Computed values

ZnSb2 (I4122, no. 98) by GGA-PBEsol → mean atomic volume 27 Å³/atom
Ta3MoGe2C2 (P3m1, no. 156) by MACE-MPA-0 (machine-learned potential) → mean atomic volume 14 Å³/atom
HfAlC2 (P4/mmm, no. 123) by WC → mean atomic volume 11 Å³/atom
Sc4In2GaN7 (R3m, no. 160) by r2SCAN+D3(BJ)-ATM → mean atomic volume 11 Å³/atom
Ca2Ni3Au (R-3m, no. 166) by vdW-DF-C09 → mean atomic volume 16 Å³/atom
TiPtZnIn (F-43m) by HSE → mean atomic volume 17 Å³/atom
NaBC (P-6m2) by GGA-PBEsol → mean atomic volume 9 Å³/atom
Ba3NiO4 (R-3c, no. 167), -2.4% [11-20] uniaxial strain by rigid-ion Morse (force field) → mean atomic volume 19 Å³/atom
ordered InTe0.5Se0.25S0.25 (R3m, no. 160) by HSE06+D3 → mean atomic volume 32 Å³/atom
ZrOHI (R-3m), at 2 GPa by r2SCAN+D3(BJ)-ATM → mean atomic volume 15 Å³/atom
Fe3PbSb2 (P-6m2, no. 187) by BEEF-vdW → mean atomic volume 20 Å³/atom
Al4AsS3 (I4/mmm, no. 139) by GGA-PBEsol → mean atomic volume 17 Å³/atom
Mo4RhPt3 (Amm2, no. 38) by r2SCAN+SOC → mean atomic volume 15 Å³/atom
HgTlAlSeTe3 (P1, no. 1) by LDA → mean atomic volume 31 Å³/atom
In2Al4P3Sb3 (P3m1), -1% biaxial strain in the (11-20) plane by MACE-MPA-0 (machine-learned potential) → mean atomic volume 26 Å³/atom
TiNbMoCu (F-43m, no. 216), under biaxial strain of -0.5% in the (001) plane by AM05 → mean atomic volume 15 Å³/atom
ordered In0.5Al0.5P0.25Sb0.5As0.25 (C2, no. 5) by LDA → mean atomic volume 27 Å³/atom
Zr2CN4 (P-3m1, no. 164) by SCAN+rVV10 → mean atomic volume 12 Å³/atom
V2Sn (I4/mmm, no. 139) by r2SCAN+D3(BJ) → mean atomic volume 15 Å³/atom
cubic calcium zirconium hexafluoride, under biaxial strain of +1.6% in the (001) plane by AM05 → mean atomic volume 20 Å³/atom
ordered PbZr0.5Ti0.5O3 (Pm, no. 6) by GGA-PBEsol → mean atomic volume 16 Å³/atom
Na2ThBrCl5 (Cm, no. 8) by rVV10 → mean atomic volume 29 Å³/atom
monoclinic dicopper tin trisulfide by OFR2 → mean atomic volume 20 Å³/atom [measured: volume 20.11 Å³/atom (diffraction)]
Zn2HgSTe2 (Imm2, no. 44) by GGA-PBEsol → mean atomic volume 27 Å³/atom
Ti6PtSn (Pm-3) by GGA-PBEsol → mean atomic volume 16 Å³/atom
LuScIn4S8 (C2/m) by r²SCAN → mean atomic volume 24 Å³/atom
SnPbGe2CSi3 (Pm, no. 6) by GGA-PBEsol → mean atomic volume 22 Å³/atom
NaICl2 (C2/c, no. 15), under biaxial strain of +1% in the (001) plane by HSE → mean atomic volume 32 Å³/atom
BaPt3Ge2 (P6/mmm, no. 191) by GGA-PBEsol → mean atomic volume 19 Å³/atom
CoPdPt2N (P4/mmm, no. 123) by HSE (remark: doubtful) → mean atomic volume 13 Å³/atom
ordered Hf0.2Ti0.8S2 (C2/m, no. 12) by rVV10 → mean atomic volume 20 Å³/atom
Pb2CdSnTe4 (P4mm), -0.8% biaxial strain in the (110) plane by GGA-PBEsol → mean atomic volume 31 Å³/atom